Calculated properties

When cubic ScZrRuZn (F-43m, no. 216) is calculated with MACE-MPA-0 (machine-learned potential), the volume is 18 Å³ per atom.

When tetragonal Mg2AgGaSe4 (I-42m, no. 121) is calculated with GGA-PBEsol, the volume is 25 Å³ per atom.

Experimentally, YAl2Ge2 (P-3m1) has a volume of 20.52 Å³/atom (diffraction). When YAl2Ge2 (P-3m1) is calculated with HSE06 hybrid DFT, the volume is 21 Å³ per atom.

We ran MS-PBEl on orthorhombic magnesium silicon nitride ((100) in-plane biaxial strain of +2.25%) and found that its volume is 11 Å³ per atom.

When hexagonal SrAuSi (P63/mmc, no. 194) is calculated with MACE-MPA-0 (machine-learned potential), the volume is 25 Å³ per atom.

We ran PET-OMat-S (machine-learned potential) on η-Mn3N2 (I4/mmm) (+1.5% biaxial strain in the (001) plane) and found that its volume is 10 Å³ per atom.

When MnGa (Pm-3m) is calculated with GGA-PBEsol, the volume is 12 Å³ per atom.

When Rh2Ga2Sn (P-3m1) is calculated with r²SCAN+SOC, the volume is 17 Å³ per atom.